According to PET-OMat-S (machine-learned potential), Al3PAs2 [Cm] has a speed of sound (longitudinal, polycrystalline) of 6.290 km s⁻¹, a transverse elastic wave velocity in the polycrystal of 3.595 km s⁻¹ and an elastic Debye temperature θD of 420.6 K.
At the MACE-MPA-0 (machine-learned potential) level, perovskite barium stannate shows a speed of sound (longitudinal, polycrystalline) of 5.945 km s⁻¹, a transverse elastic wave velocity in the polycrystal of 3.470 km s⁻¹ and an elastic Debye temperature θD of 468.3 K. When it is measured, the longitudinal speed of sound is 6.373 km/s (polycrystal, 95% dense, ultrasonic pulse-echo), the transverse speed of sound is 3.814 km/s (polycrystal, 95% dense, ultrasonic pulse-echo) and the Debye temperature is 522 K (polycrystal, 95% dense, from elastic constants, ultrasonic pulse-echo sound speeds).
At the PET-OMat-S (machine-learned potential) level, B1 chromium nitride (remark: not the ground state) shows a speed of sound (longitudinal, polycrystalline) of 7.842 km s⁻¹, a transverse elastic wave velocity in the polycrystal of 4.672 km s⁻¹ and an elastic Debye temperature θD of 746.0 K.
According to GGA-PBE, ordered ZnSe0.5Te0.5 [P3m1] has a speed of sound (longitudinal, polycrystalline) of 3.913 km s⁻¹, a transverse elastic wave velocity in the polycrystal of 2.122 km s⁻¹ and an elastic Debye temperature θD of 236.8 K.